formula & symmetry & method & result & observed \\
\hline
Ba2SiO2S2 & No. 11 & r2SCAN meta-GGA & bulk elastic modulus 44 GPa & - \\
SrNi4O8 & No. 166 & r2SCAN+U & Vzz at the Sr nucleus -17.9 ×10²¹ V/m²; EFG asymmetry parameter η at the Sr site 0.00; modulus of the strontium nuclear quadrupole coupling e²Qq/h 132 MHz; frequency of the uppermost Sr NQR line 22.0 MHz & - \\
alpha′-NaV2O5 & - & r2SCAN+U & conduction-band effective mass 34.00 mₑ & - \\
Ni(OH)2 & P-3m1 & r2SCAN+U+rVV10 & maximum spin moment within an atomic sphere 1.72 μB & ordered moment 2 μB (beta, brucite type, powder, for Ni, neutron diffraction) \\